{"formula": "Ge1 Pb1 S1 Te1", "sg": "Cm", "xc": "PBEsol", "a-axis length [Å]": 7.299, "lattice constant b [Å]": 4.157, "unit cell dimension c [Å]": 13.90, "density [g/cc]": 7.038, "average nearest-neighbor distance [Å]": 2.742, "β (conventional cell) [°]": 100.4}
{"formula": "Al1 N1 O1 Zn1", "sg": "Pca2₁", "xc": "r2SCAN", "a-axis length [Å]": 5.477, "lattice constant b [Å]": 6.311, "unit cell dimension c [Å]": 5.097, "density [g/cc]": 4.613, "average nearest-neighbor distance [Å]": 1.868}
{"formula": "Ge3 Y1", "sg": "Cmcm", "case": "uniaxially strained by +2% along [010]", "xc": "r2SCAN", "a-axis length [Å]": 4.004, "lattice constant b [Å]": 21.53, "unit cell dimension c [Å]": 3.880, "density [g/cc]": 6.093, "average nearest-neighbor distance [Å]": 2.615, "shortest Y–neighbor distance in the first coordination shell [Å]": 2.972}
{"formula": "Au1 Cd1 Ga1 Te3", "sg": "P1", "xc": "r2SCAN", "a-axis length [Å]": 4.484, "lattice constant b [Å]": 6.381, "unit cell dimension c [Å]": 7.729, "density [g/cc]": 6.620, "average nearest-neighbor distance [Å]": 2.682, "avg. distance from Au to its 4 NNs [Å]": 2.735}
{"formula": "Ba2 Br6 Sr1", "sg": "P6̄2m", "xc": "r2SCAN", "a-axis length [Å]": 8.495, "unit cell dimension c [Å]": 4.706, "density [g/cc]": 4.752, "average nearest-neighbor distance [Å]": 3.281}
{"formula": "Ca1 Pt2 Sn1 Ti1", "sg": "I4̄m2", "xc": "r2SCAN", "a-axis length [Å]": 4.198, "unit cell dimension c [Å]": 11.72, "density [g/cc]": 9.593, "average nearest-neighbor distance [Å]": 2.743}
{"formula": "Br6 Cd1 Cs1 Y1", "sg": "P312", "xc": "r2SCAN", "a-axis length [Å]": 7.224, "unit cell dimension c [Å]": 8.182, "density [g/cc]": 3.654, "average nearest-neighbor distance [Å]": 2.889}
{"formula": "TiSi3C4", "sg": "P3m1", "case": "+0.8% uniaxial strain along [1-100]", "xc": "r2SCAN", "a-axis length [Å]": 3.144, "unit cell dimension c [Å]": 10.39, "density [g/cc]": 3.381, "average nearest-neighbor distance [Å]": 1.907, "shortest C–neighbor distance in the first coordination shell [Å]": 1.879, "first-shell C bond distance (max.) [Å]": 2.076}
{"formula": "Rb4SSe", "sg": "P4/mmm", "case": "+1% biaxial strain in the (001) plane", "xc": "r2SCAN", "a-axis length [Å]": 5.645, "unit cell dimension c [Å]": 7.861, "density [g/cc]": 3.003, "average nearest-neighbor distance [Å]": 3.419, "shortest Rb–neighbor distance in the first coordination shell [Å]": 3.409, "first-shell Rb bond distance (max.) [Å]": 4.038}
{"formula": "LiYSeTe", "sg": "R3m", "xc": "r2SCAN", "a-axis length [Å]": 4.199, "unit cell dimension c [Å]": 20.34, "density [g/cc]": 4.849, "average nearest-neighbor distance [Å]": 2.913}
{"formula": "Al1 Se2", "sg": "C2/m", "xc": "r2SCAN+D3(BJ)", "a-axis length [Å]": 6.633, "lattice constant b [Å]": 3.676, "unit cell dimension c [Å]": 11.10, "density [g/cc]": 4.600, "average nearest-neighbor distance [Å]": 2.452, "avg. distance from Al to its 5 NNs [Å]": 2.530}
{"formula": "Ag3 Au1 La2", "sg": "Pmm2", "xc": "r2SCAN", "a-axis length [Å]": 3.758, "lattice constant b [Å]": 4.778, "unit cell dimension c [Å]": 8.249, "density [g/cc]": 8.950, "average nearest-neighbor distance [Å]": 2.922, "avg. distance from Ag to its 3 NNs [Å]": 2.748}
{"formula": "Ag2 Ga1 In1 Se2 Te2", "sg": "C2", "case": "(001) biaxial strain, ε = +1%", "xc": "HSE06", "a-axis length [Å]": 8.975, "lattice constant b [Å]": 12.07, "unit cell dimension c [Å]": 6.217, "density [g/cc]": 5.648, "average nearest-neighbor distance [Å]": 2.589, "shortest Se–neighbor distance in the first coordination shell [Å]": 2.454}
{"formula": "As1 H4 P3 Ra4", "sg": "R3m", "xc": "r2SCAN", "a-axis length [Å]": 10.23, "unit cell dimension c [Å]": 10.99, "density [g/cc]": 5.385, "average nearest-neighbor distance [Å]": 1.965}
{"formula": "cubic perovskite BaNbO₃", "xc": "r2SCAN", "a-axis length [Å]": 4.099, "density [g/cc]": 6.707, "average nearest-neighbor distance [Å]": 2.219, "shortest O–neighbor distance in the first coordination shell [Å]": 2.050, "first-shell O bond distance (max.) [Å]": 2.050, "observed": "a = 4.039 Å (diffraction)"}
{"formula": "Cs2K2Cd4AsP3", "sg": "Cm", "xc": "HSE06", "a-axis length [Å]": 23.08, "lattice constant b [Å]": 4.455, "unit cell dimension c [Å]": 7.717, "density [g/cc]": 4.270, "average nearest-neighbor distance [Å]": 2.946, "β (conventional cell) [°]": 109.5}
{"formula": "Ga4As2BiP", "sg": "I-4", "xc": "r2SCAN", "a-axis length [Å]": 5.777, "unit cell dimension c [Å]": 11.54, "density [g/cc]": 5.765, "average nearest-neighbor distance [Å]": 2.455, "shortest Ga–neighbor distance in the first coordination shell [Å]": 2.406, "first-shell Ga bond distance (max.) [Å]": 2.663}
{"formula": "Al2 Nb1 Pt1", "sg": "P4/mmm", "case": "uniaxially strained by -0.75% along [001]", "xc": "r2SCAN", "a-axis length [Å]": 2.930, "unit cell dimension c [Å]": 7.233, "density [g/cc]": 9.142, "average nearest-neighbor distance [Å]": 2.695, "shortest Nb–neighbor distance in the first coordination shell [Å]": 2.871, "first-shell Nb bond distance (max.) [Å]": 2.930}
{"formula": "ordered Cd₀.₅Hg₀.₅S", "sg": "P3m1", "case": "(0001) biaxial strain, ε = +2.4%", "xc": "PBEsol", "a-axis length [Å]": 4.250, "unit cell dimension c [Å]": 6.600, "density [g/cc]": 6.067, "average nearest-neighbor distance [Å]": 2.557, "shortest S–neighbor distance in the first coordination shell [Å]": 2.552, "first-shell S bond distance (max.) [Å]": 2.573}
{"formula": "B1 Ba1 Bi1 O4", "sg": "C2/m", "xc": "r2SCAN", "a-axis length [Å]": 13.18, "lattice constant b [Å]": 5.163, "unit cell dimension c [Å]": 6.572, "density [g/cc]": 6.377, "average nearest-neighbor distance [Å]": 1.770, "β (conventional cell) [°]": 101.2}
{"formula": "YScPtPd", "sg": "F-43m", "xc": "r2SCAN", "a-axis length [Å]": 6.786, "density [g/cc]": 9.252, "average nearest-neighbor distance [Å]": 2.939}
{"formula": "Al1 H1 P1 Rb1", "sg": "P6₃mc", "case": "(0001) biaxial strain, ε = -1.5%", "xc": "HSE06", "a-axis length [Å]": 3.910, "unit cell dimension c [Å]": 12.90, "density [g/cc]": 2.809, "average nearest-neighbor distance [Å]": 2.099, "shortest Al–neighbor distance in the first coordination shell [Å]": 1.662, "first-shell Al bond distance (max.) [Å]": 1.662}
{"formula": "NaAg4Br5", "sg": "I4/mmm", "case": "-1.6% biaxial strain in the (001) plane", "xc": "HSE06", "a-axis length [Å]": 4.077, "unit cell dimension c [Å]": 29.76, "density [g/cc]": 5.734, "average nearest-neighbor distance [Å]": 2.883, "shortest Ag–neighbor distance in the first coordination shell [Å]": 2.883, "first-shell Ag bond distance (max.) [Å]": 2.977}
{"formula": "I1 In1", "sg": "Cmcm", "xc": "HSE06", "a-axis length [Å]": 4.862, "lattice constant b [Å]": 12.96, "unit cell dimension c [Å]": 4.901, "density [g/cc]": 5.199, "average nearest-neighbor distance [Å]": 3.231, "observed": "a = 4.763, b = 12.781, c = 4.909 Å (diffraction, on the paper's own axes), density 5310 kg/m³"}